Formula; Symmetry; Case; Functional; Remark; Computed bandgap energy [eV]; experiment
Co₄RuSi₁₀; R3̄m; +3% uniaxial strain along [0001]; LAK; -; 0.00; -
GaInBi₂O₆; P6̄m2; -; PBEsol; -; 1.28; -
Al₃PAsSb; Cm; -; PBE+D4; -; 0.88; -
PbIn; R3̄m; -; SCAN; -; 0.00; PbIn (phase not stated): band gap 0 eV (a metal, no gap)
Cu₃Ni; Cmmm; +2.4% biaxial strain in the (100) plane, other dimensions held; PBE; -; 0.00; unstrained Cu0.75Ni0.25 (alloy, Fm-3m): band gap 0 eV (metallic, no gap)
ordered W₀.₅Mo₀.₅Se₃; P4/mmm; -; PBE; -; 0.00; -
Ta3Ru5B2; P4/mbm; -1.2% uniaxial strain along [110]; r2SCAN; -; 0.00; -
In2PBr; -; sheet; PBE; -; 0.30; -
HgCd₂Te₃; Imm2; -; mBJ; -; 1.00; -
TiSiO₄; I4̄; +0.5% biaxial strain in the (110) plane; PBE; -; 3.96; -
PbGeSSe; Pm; -1.2% biaxial strain in the (001) plane; PBE0; -; 1.73; -
ZnHgSeTe; P3m1; -; mBJ; -; 0.57; -
Lu₂O₂S; P3̄m1; -; GW (G₀W₀@PBE); doubtful; 4.02; optical gap 4.48 eV (at an unstated temperature, by diffuse reflectance, on a powder)
PbSi₂N₄; P2₁/m; -; HSE06@PBE; -; 2.20; -
2H-MoTe2; P63/mmc; +0.75% biaxial strain in the (0001) plane; optB88-vdW; -; 0.68; unstrained MoTe2 (P63/mmc): band gap 1.0 eV (single crystal, resistivity versus temperature)
Ni₃Pt₂Fe₃; P4mm; -; PBE; -; 0.00; -
ordered Cd₀.₅Zn₀.₅S; P4̄m2; on the lattice of CdZnSe2; LDA; -; 0.95; -
BiHo; Fm3̄m; +4.5% shear strain between [110] and [001]; PBEsol; -; 0.00; unstrained BiHo (Fm-3m): band gap 0 eV (metallic, no gap)
GaAs; -; +1.5% biaxial strain in the (001) plane; PBEsol0; -; 1.47; unstrained GaAs (F-43m): band gap 1.42 eV (298 K, direct)
Hf₃SiO₈; Pmm2; -; BLYP; -; 2.87; -
NiHfSi₄; Amm2; at 4 GPa; r²SCAN+rVV10; -; 0.00; -
Al₆P₅As; P3m1; -; GW (G₀W₀@PBE); -; 2.00; -
TiPbS₄; Cmmm; -; PBEsol; -; 0.00; -
ordered Ga₀.₇₅Al₀.₂₅As; Cm; -; LDA; -; 0.65; Ga0.75Al0.25As (alloy, F-43m): band gap 1.81 eV (film, 300 K, direct, reflectivity)
MoSeTe; P6̄m2; -; HSE06@PBE; -; 0.80; -
ZnHgCdS₃; P3m1; -3.6% biaxial strain in the (0001) plane, other dimensions held; WC; -; 0.47; -
TiZrSn₂O₆; P4mm; -; GW (G₀W₀@PBE); -; 2.18; -
Sn₂Ge₂Se₃Te; Pm; +1.6% uniaxial strain along [010]; HSE06@PBE; -; 0.73; -
ordered Ge₀.₅Si₀.₅O₂; F4̄3m; on the lattice of ZrSiO4; MS2; -; 1.73; -
CeTi2Sn2Sb; P4mm; on the lattice of CeTi2Ge2Sb; PBEsol; -; 0.00; -
CaCl2; Fm-3m; -; AM05; -; 5.11; CaCl2 (Pnnm): band gap 10.5 eV (single crystal, XPS and quantum yield)
Fe2Co3Ni3; P-4m2; +2.25% biaxial strain in the (001) plane; revPBE; -; 0.00; -